First-principles data

| compound | symmetry | case | functional | remark | result | measured |
|---|---|---|---|---|---|---|
| CoNiSi | F-43m, cubic | - | LDA | - | density of electronic states g(E) within roughly 0.2 eV on either side of the Fermi level 1.551 states/eV per atom; average Fermi velocity 2.036 10⁵ m/s; spin polarization around the Fermi energy -57.71 %; largest single-site spin moment (m_max) 0.896 μB | - |
| Ta3NbC4 | Cmmm, orthorhombic | -1.5% uniaxial strain along [001] | PBEsol | - | density of electronic states g(E) within roughly 0.2 eV on either side of the Fermi level 0.324 states/eV per atom | - |
| WNbS2Se2 | P3m1, trigonal | +1.5% biaxial strain in the (0001) plane | PBE+D3(BJ) | - | density of electronic states g(E) within roughly 0.2 eV on either side of the Fermi level 0.479 states/eV per atom; energy difference ΔE with respect to the unstrained lattice 5.834 meV atom⁻¹; average of the two in-plane principal stresses (tension taken as positive) 3.381 GPa | - |
| WGe2 (tungsten digermanide) | I4/mmm, tetragonal | on the lattice of WSi2 | LDA | - | density of electronic states g(E) within roughly 0.2 eV on either side of the Fermi level 0.205 states/eV per atom; average Fermi velocity 4.837 10⁵ m/s | - |
| VWCrN3 | P3m1, trigonal | - | LDA | - | density of electronic states g(E) within roughly 0.2 eV on either side of the Fermi level 0.635 states/eV per atom | - |
| InAl2As2Bi | P3m1 | on the lattice of InAl2As2Sb | r²SCAN+SOC | - | density of electronic states g(E) within roughly 0.2 eV on either side of the Fermi level 0.134 states/eV per atom | - |
| InZnAs | F-43m, cubic | on the lattice of LiZnAs | PBE+D3 | - | density of electronic states g(E) within roughly 0.2 eV on either side of the Fermi level 0.266 states/eV per atom; average Fermi velocity 11.15 10⁵ m/s | - |
| Mn2SeTe | P-4m2, tetragonal | - | PBE | not the ground state; doubtful | density of electronic states g(E) within roughly 0.2 eV on either side of the Fermi level 0.192 states/eV per atom; spin polarization around the Fermi energy -26.07 % | - |
| SrNi2As2 | P4/nmm, tetragonal | on the lattice of SrPt2As2 | optB88-vdW | - | density of electronic states g(E) within roughly 0.2 eV on either side of the Fermi level 0.791 states/eV per atom | - |
| FeBiI | Pmn21, orthorhombic | - | PBEsol | doubtful: the average over energy may be far from the value at the Fermi level itself, and can even change the other way | density of electronic states g(E) within roughly 0.2 eV on either side of the Fermi level 0.727 states/eV per atom; spin polarization around the Fermi energy -48.86 % | - |
| InN (indium nitride) | Fm-3m, cubic | on the lattice of YN | WC | doubtful | density of electronic states g(E) within roughly 0.2 eV on either side of the Fermi level 0.102 states/eV per atom | - |
| Sn2Si3C5 | R3m, rhombohedral | on the lattice of Ge2Si3C5 | optB88-vdW | - | density of electronic states g(E) within roughly 0.2 eV on either side of the Fermi level 0.135 states/eV per atom | - |
| NbSiC2 | P-3m1, trigonal | - | LDA | - | density of electronic states g(E) within roughly 0.2 eV on either side of the Fermi level 0.197 states/eV per atom | - |
| TiHfS2Se2 | P2/m, monoclinic | - | LDA | doubtful | density of electronic states g(E) within roughly 0.2 eV on either side of the Fermi level 0.177 states/eV per atom | - |
| HfTaC2 | R-3m, rhombohedral | - | PBE | - | density of electronic states g(E) within roughly 0.2 eV on either side of the Fermi level 0.276 states/eV per atom; average Fermi velocity 7.527 10⁵ m/s | - |
| CsPtGe3 | I4mm, tetragonal | - | LDA | doubtful | density of electronic states g(E) within roughly 0.2 eV on either side of the Fermi level 0.418 states/eV per atom | - |
| CoNiGeSi | P21, monoclinic | - | r²SCAN+rVV10 | - | density of electronic states g(E) within roughly 0.2 eV on either side of the Fermi level 0.441 states/eV per atom | - |
| Ru7Rh3 | P-6m2 | - | LDA | - | density of electronic states g(E) within roughly 0.2 eV on either side of the Fermi level 0.944 states/eV per atom | - |
| PtIn2 | Fm-3m, cubic | - | PBEsol | - | density of electronic states g(E) within roughly 0.2 eV on either side of the Fermi level 0.380 states/eV per atom; average Fermi velocity 11.37 10⁵ m/s | - |
| SbGaP2 | P3m1 | at 6 GPa | LDA | - | density of electronic states g(E) within roughly 0.2 eV on either side of the Fermi level 0.223 states/eV per atom; average Fermi velocity 5.413 10⁵ m/s | - |
| FeMoSi2 | P21 | - | PBEsol | - | density of electronic states g(E) within roughly 0.2 eV on either side of the Fermi level 0.781 states/eV per atom; spin polarization around the Fermi energy 3.54 %; largest single-site spin moment (m_max) 0.268 μB | - |
| TaTi2Si6 | C222, orthorhombic | on the lattice of TaTi2Al6 | r2SCAN | - | density of electronic states g(E) within roughly 0.2 eV on either side of the Fermi level 0.335 states/eV per atom | - |
| simple cubic germanium | - | - | SCAN | - | density of electronic states g(E) within roughly 0.2 eV on either side of the Fermi level 0.448 states/eV per atom; average Fermi velocity 14.91 10⁵ m/s | - |
| hcp copper | P63/mmc, hexagonal | -0.8% biaxial strain in the (0001) plane | r²SCAN+rVV10 | - | density of electronic states g(E) within roughly 0.2 eV on either side of the Fermi level 0.306 states/eV per atom; average Fermi velocity 10.52 10⁵ m/s; energy difference ΔE with respect to the unstrained lattice 1.757 meV atom⁻¹; average of the two in-plane principal stresses (tension taken as positive) -2.714 GPa | - |
| HfTaN2 | P4/nmm, tetragonal | - | PBEsol | - | density of electronic states g(E) within roughly 0.2 eV on either side of the Fermi level 0.357 states/eV per atom | - |
| Zr2Ga | I4/mcm, tetragonal | - | PBE | - | density of electronic states g(E) within roughly 0.2 eV on either side of the Fermi level 0.990 states/eV per atom | - |
| RuFe | Cmmm, orthorhombic | - | PBE | - | density of electronic states g(E) within roughly 0.2 eV on either side of the Fermi level 1.277 states/eV per atom; average Fermi velocity 3.623 10⁵ m/s; spin polarization around the Fermi energy 5.88 %; largest single-site spin moment (m_max) 2.652 μB | - |
| MnN (manganese mononitride) | P63mc, hexagonal | - | PBE | - | density of electronic states g(E) within roughly 0.2 eV on either side of the Fermi level 0.871 states/eV per atom; average Fermi velocity 2.647 10⁵ m/s; spin polarization around the Fermi energy -28.73 %; largest single-site spin moment (m_max) 1.476 μB | MnN (theta-MnN, tetragonally distorted NaCl type, I4/mmm): ordered moment = 3.3 μB (for Mn, 300 K, neutron powder diffraction) |
| ScNbS2Se2 | P3m1 | - | PBE+D3(BJ) | - | density of electronic states g(E) within roughly 0.2 eV on either side of the Fermi level 0.930 states/eV per atom | - |
| InNb2AsS4 | P-3m1, trigonal | - | WC | doubtful | density of electronic states g(E) within roughly 0.2 eV on either side of the Fermi level 0.378 states/eV per atom | - |
| Fe4STe3 | Amm2, orthorhombic | - | LDA | - | density of electronic states g(E) within roughly 0.2 eV on either side of the Fermi level 0.852 states/eV per atom; spin polarization around the Fermi energy 5.55 %; largest single-site spin moment (m_max) 2.126 μB | - |
| antiperovskite Ni3ZnN | - | on the lattice of Mn3ZnN | PBE | - | density of electronic states g(E) within roughly 0.2 eV on either side of the Fermi level 0.688 states/eV per atom; largest single-site spin moment (m_max) 0.000 μB | - |